First-principles data

compound; symmetry; case; theory; result; experiment
sodium bismuth sulfide; R-3m; started as P-3m1; DFT-LDA; theoretical bandgap 1.3 eV; NaBiS2 (alloy, Fm-3m): band gap = 1.4 eV (nanostructure, optical absorption)
Fe2Rh5Pt; I4/mmm; +3% biaxial strain in the (001) plane; optB86b-vdW; magnetization M 1.0 μB per atom; -